compound & symmetry & case & functional & remark & volume [Å3/atom] & observed \\
\hline
Hg$_3$Mg$_3$Se$_2$Te$_4$ & P3m1, no. 156 & - & HSE06 & - & 32.0 & - \\
Au$_4$GePd$_4$ & I4/mmm, no. 139 & - & r2SCAN+SOC & - & 16.1 & - \\
Se$_4$TaZr & P$\bar{3}$m1, no. 164 & - & rev-vdW-DF2 & - & 23.3 & - \\
Cs$_2$F$_6$LiRh & P$\bar{3}$m1, no. 164 & +2% uniaxial strain parallel to [11$\bar{2}$0] & PET-MAD-S 1.6 (machine-learned potential) & - & 17.4 & - \\
CCoMnSi$_2$Y$_2$ & Cm, no. 8 & -2% uniaxial strain parallel to [001] & SevenNet-0 (machine-learned potential) & - & 15.7 & - \\
S$_3$Ta$_2$Te$_3$W & Cm, no. 8 & - & rev-vdW-DF2 & - & 22.6 & - \\
BaCo$_2$Si & P6$_3$/mmc, no. 194 & -3.6% (0001) biaxial strain & LDA & doubtful & 17.7 & - \\
Pb$_2$S$_2$SeZn & C2, no. 5 & - & PET-OMAD-S (machine-learned potential) & - & 24.2 & - \\
BNH5Cl & Cmc21 & - & r2SCAN+D3(BJ) & - & 9.6 & volume 10.29 Å³/atom (150 K, diffraction) \\
CuF$_6$Mo & R$\bar{3}$, no. 148 & - & PBEsol & - & 13.1 & - \\
reidite (zirconium silicate) & I4$_1$/a, no. 88 & 8 GPa & HSE06 & - & 9.5 & ZrSiO4 (I41/a) at ambient pressure: volume 9.81 Å³/atom (diffraction) \\
CsI$_2$KO$_6$ & Pm, no. 6 & +1.5% (001) biaxial strain & MACE-MPA-0+D3(BJ) (machine-learned potential) & - & 19.7 & - \\
Br$_2$Cl$_4$Hf$_3$ & P3m1, no. 156 & -1.5% (0001) biaxial strain & rev-vdW-DF2 & - & 21.6 & - \\
tin selenide & Imm2, no. 44 & - & r2SCAN+rVV10 & - & 26.8 & SnSe (Fm-3m): volume 27.27 Å³/atom (diffraction) \\
Ir$_2$NbTiY & I$\bar{4}$m2, no. 119 & - & PET-OMAD-S (machine-learned potential) & - & 19.4 & - \\
Ca$_3$O$_6$Ta & C2/m, no. 12 & +3% (100) biaxial strain & PBEsol & - & 13.9 & - \\
delafossite copper aluminum oxide & R$\bar{3}$m, no. 166 & +2% uniaxial strain parallel to [0001] & PET-MAD-S 1.6 (machine-learned potential) & - & 10.0 & unstrained CuAlO2 (R-3m): volume 10.04 Å³/atom (diffraction) \\
Be$_2$Hg$_2$SeTe$_3$ & P3m1, no. 156 & - & PBEsol & - & 26.7 & - \\
Pt$_2$S$_3$Se$_3$Sn & P3m1, no. 156 & - & r2SCAN+D3(BJ) & - & 21.3 & - \\
CaPb2Te3 & P-3m1 & - & SCAN+rVV10 & - & 33.6 & - \\
CsCl-type RuTi & - & +0.75% uniaxial strain parallel to [111] & PBEsol & - & 14.1 & unstrained RuTi (Pm-3m): volume 14.47 Å³/atom (diffraction) \\
Sc5RhNi4 & P4/mmm & - & PBEsol & - & 15.4 & - \\
PdRu$_3$Sc$_4$ & P4/mmm, no. 123 & - & GAM & - & 17.2 & - \\
Ag$_2$S$_2$Sr & P$\bar{3}$m1, no. 164 & - & PBEsol & - & 21.3 & - \\